Computed values

r²SCAN predicts that BaCaHf2O6 [#25] has a density of 7.450 g/cm³, a mean nearest-neighbor separation of 2.166 Å, a lattice parameter a of 4.117 Å, a lattice constant b of 8.217 Å, a lattice parameter c of 4.153 Å and a mean Ca-site bond distance (CN = 4) of 2.475 Å.

GGA-PBEsol gives L21 Co2CrGa a density of 8.856 g/cm³, a mean nearest-neighbor separation of 2.443 Å, a lattice parameter a of 5.643 Å and a mean Cr-site bond distance (CN = 8) of 2.443 Å. Measurements on it find a = 5.805 Å (diffraction).

GGA-PBE gives NbHf3O8 [P2/m] a density of 8.338 g/cm³, a mean nearest-neighbor separation of 2.074 Å, a lattice parameter a of 4.874 Å, a lattice constant b of 3.179 Å, a lattice parameter c of 9.721 Å and a cell angle beta (conventional cell) of 90.46 deg.

GGA-PBE gives Mg3SSe2 [#119] a density of 2.848 g/cm³, a mean nearest-neighbor separation of 2.536 Å, a lattice parameter a of 4.169 Å, a lattice parameter c of 17.64 Å and a mean Mg-site bond distance (CN = 4) of 2.551 Å.

rev-vdW-DF2 predicts that GaN (gallium nitride) [#187] has a density of 5.082 g/cm³, a mean nearest-neighbor separation of 1.856 Å, a lattice parameter a of 3.215 Å, a lattice parameter c of 6.111 Å and a mean Ga-site bond distance (CN = 3) of 1.856 Å. When GaN (P63mc) is measured, the density is 6.15 g/cm³ (298 K).

GGA-PBEsol gives CuCo7 [#123] a density of 9.422 g/cm³, a mean nearest-neighbor separation of 2.444 Å, a lattice parameter a of 3.482 Å, a lattice parameter c of 6.919 Å and a mean Cu-site bond distance (CN = 12) of 2.468 Å.

GGA-PBE predicts that KNaGeF6 [F-43m] (-1.5% biaxial strain in the (001) plane) has a density of 2.958 g/cm³, a mean nearest-neighbor separation of 1.998 Å, a shortest Na nearest-neighbour distance of 2.253 Å, a maximum first-shell bond length around sodium of 2.349 Å and a lattice strain perpendicular to the (001) planes of 0.969 %.

GGA-PBEsol gives Ruddlesden–Popper Ba3Sn2O7 a density of 6.850 g/cm³, a mean nearest-neighbor separation of 2.232 Å, a lattice parameter a of 4.147 Å, a lattice parameter c of 21.47 Å and a mean Sn-site bond distance (CN = 6) of 2.072 Å. In the lab, it shows a = 4.129, c = 21.46 Å (powder).

GGA-PBEsol gives SnGe [F-43m] (+3% biaxial strain in the (001) plane) a density of 5.408 g/cm³, a mean nearest-neighbor separation of 2.674 Å, a shortest Sn nearest-neighbour distance of 2.674 Å, a maximum first-shell bond length around tin of 2.674 Å and a lattice strain perpendicular to the (001) planes of -2.838 %.

GGA-PBE gives CaPdOS [#47] a density of 4.542 g/cm³, a mean nearest-neighbor separation of 2.303 Å, a lattice parameter a of 3.700 Å, a lattice constant b of 4.109 Å, a lattice parameter c of 4.679 Å and a mean Pd-site bond distance (CN = 4) of 2.197 Å.

GGA-PBEsol predicts that CSi7 [P3m1] has a density of 2.484 g/cm³, a mean nearest-neighbor separation of 2.177 Å, a lattice parameter a of 3.632 Å, a lattice parameter c of 12.21 Å and a mean C-site bond distance (CN = 4) of 2.102 Å.

GGA-PBE predicts that WTeO6 [#99] has a density of 6.078 g/cm³, a mean nearest-neighbor separation of 1.906 Å, a lattice parameter a of 5.397 Å, a lattice parameter c of 3.821 Å and a mean Te-site bond distance (CN = 5) of 1.910 Å.